Computed values

* Bi3InS6 [No. 160], at p = 1.5 GPa: HSE06+D3 calculated Eg (direct) 1.374 eV
* CoNi2RuSi8 [No. 166]: PBEsol unit cell dimension a 3.809 Å, cell length c 37.95 Å, mass density 5.243 g/cc, avg. NN distance rNN 2.323 Å, minimum first-shell distance around Ni 2.331 Å, distance from nickel to the furthest atom in its first coordination sphere 2.350 Å
* CLa2NNi4Sb2 [No. 12], uniaxial [010] strain of +1.5%: HSE06 calculated electronic band gap 0.0 eV
* Ga2VZn [No. 119], uniaxial [001] strain of +1.2%: r²SCAN unit cell dimension a 3.636 Å, cell length c 8.700 Å, mass density 7.385 g/cc, avg. NN distance rNN 2.571 Å, minimum first-shell distance around Zn 2.571 Å, distance from zinc to the furthest atom in its first coordination sphere 2.835 Å
* NNiZn [No. 123], at the lattice parameters of MgNiN: LDA average electron speed at the Fermi level 2.783 10⁵ m/s, largest single-site spin moment (m_max) 0.000 μ_B
* BeSn2Te4Zn [No. 12]: PBEsol formation enthalpy -0.1 eV atom⁻¹
* Heusler-type Mn3Si, (001) biaxial strain, ε = +1%: r2SCAN+SOC near-Fermi-level density of states (DOS, window half-width ≈ 0.2 eV) 0.462 states/eV per atom, largest single-site spin moment (m_max) 1.695 μ_B, largest absolute orbital contribution to an atom's magnetic moment 0.017 μ_B [experimental value: unstrained Mn3Si (Heusler type, Fm-3m): ordered moment 0.2 μB (for Mn, Mn II site, approximate)]
* HgTl2PbBr4 [C2/m], -1.5% biaxial strain in the (100) plane: r²SCAN hole eff. mass (directional harmonic avg.) 0.507 m0, strain energy per atom 1.156 meV per atom, mean in-plane stress (negative in compression) -0.353 GPa
* CsNaInBi [R3m]: HSE12 (remark: doubtful) CBM effective mass 0.33 m0
* Ge6Ru6Ti [No. 191]: HSE06 calculated electronic band gap 0.0 eV
* CGePb [No. 164]: rev-vdW-DF2 V/N 21 A^3/atom
* Pd2PtSn [No. 123]: r²SCAN mass density 13.53 g/cc, avg. NN distance rNN 2.826 Å, unit cell dimension a 3.997 Å, cell length c 4.048 Å, ⟨d⟩ from the Sn site to its 12 NNs 2.838 Å
* ordered Ba0.5Ca1.5Rh3Cu [No. 160], uniaxial [0001] strain of -2.4%: HSE06 near-Fermi-level density of states (DOS, window half-width ≈ 0.4 eV) 0.596 states/eV per atom, strain energy per atom 4.258 meV per atom, σ (uniaxial, tension positive) -3.235 GPa
* AlN [No. 160]: PBEsol V/N 10 A^3/atom [experimental value: AlN (P63mc): volume 10.43 Å³/atom (diffraction)]
* CO2 [No. 60], at p = 8 GPa: HSE06+D3 unit cell dimension a 4.329 Å, b 5.650 Å, cell length c 5.254 Å, mass density 2.275 g/cc, avg. NN distance rNN 1.158 Å, minimum first-shell distance around C 1.158 Å [experimental value: CO2 (solid, Pa-3) at ambient pressure: density 1.56 g/cm³ (solid)]
* BN2Sc [No. 156]: PET-MAD-S 1.6 (machine-learned potential) (remark: without LO-TO splitting) top zone-centre optical mode 1119 cm-1